{"formula": "ordered ZrIn0.5Al0.5", "sg": "P4/mmm, No. 123", "case": "(110) surface plane, 8.6 Å film", "xc": "HISS", "calculated VBM–CBM gap [eV]": 0.00}
{"formula": "Ga3Al2NP4", "case": "(010) slab, about 8 Å thick (on the ordered crystal's own axes), with As for the outermost P", "xc": "HSEsol", "calculated VBM–CBM gap [eV]": 2.10}
{"formula": "Ba2Bi2LiAgS2Se4", "sg": "Amm2", "xc": "PBEsol", "calculated VBM–CBM gap [eV]": 1.34}
{"formula": "Bi2Ge2O7", "sg": "C2/m", "case": "(110) surface, 5.7 Å film", "xc": "HSE12", "calculated VBM–CBM gap [eV]": 4.31}
{"formula": "Pb4SnSe5", "sg": "C2/m", "case": "(100) surface, 12.4 Å film", "xc": "HISS+SOC", "calculated VBM–CBM gap [eV]": 1.04}
{"formula": "TbB12", "sg": "Fm-3m", "case": "(001) surface, 7.4 Å film", "experiment": "bulk TbB12 (UB12 type, Fm-3m): band gap 0 eV (metallic, no gap)", "xc": "HISS", "calculated VBM–CBM gap [eV]": 0.00}
{"formula": "TaRuAu", "sg": "I4mm, No. 107", "xc": "LAK", "calculated VBM–CBM gap [eV]": 0.00}
{"formula": "SrMg2AuGa", "sg": "I4mm, No. 107", "xc": "HSEsol", "calculated VBM–CBM gap [eV]": 0.00}
{"formula": "NaC", "sg": "Immm, No. 71", "case": "(010) surface plane, 16.2 Å film", "xc": "r²SCAN+D3(BJ)", "calculated VBM–CBM gap [eV]": 3.38}
{"formula": "Al2GeTe", "sg": "I-42d, No. 122", "case": "(110) surface plane, 14.8 Å film", "xc": "SCAN", "calculated VBM–CBM gap [eV]": 0.64}
{"formula": "Ba2SrCa", "sg": "R3m", "case": "(11-20) surface, 4.2 Å film", "xc": "r²SCAN+SOC", "calculated VBM–CBM gap [eV]": 0.00}
{"formula": "Zr2Pt2GaSb", "sg": "I-42d, No. 122", "case": "(110) surface plane, 6.6 Å film", "xc": "HSE06", "calculated VBM–CBM gap [eV]": 0.00}
{"formula": "IrCo2Ni2Al5", "sg": "P4mm, No. 99", "xc": "MVS", "calculated VBM–CBM gap [eV]": 0.00}
{"formula": "Ba2N2F", "sg": "C2/c, No. 15", "case": "(010) surface plane, 6.2 Å film", "xc": "r2SCAN", "calculated VBM–CBM gap [eV]": 0.00}
{"formula": "LiO", "sg": "P42/mnm", "experiment": "LiO (P63/mmc): optical gap 3.0 eV (powder, 295 K, UV/Vis diffuse reflectance)", "xc": "DD-r²SCANH", "calculated VBM–CBM gap [eV]": 8.05}
{"formula": "Ti3AgTe6", "sg": "R-3, No. 148", "case": "(10-10) surface plane, 7.6 Å film", "xc": "HSE12s", "calculated VBM–CBM gap [eV]": 0.00}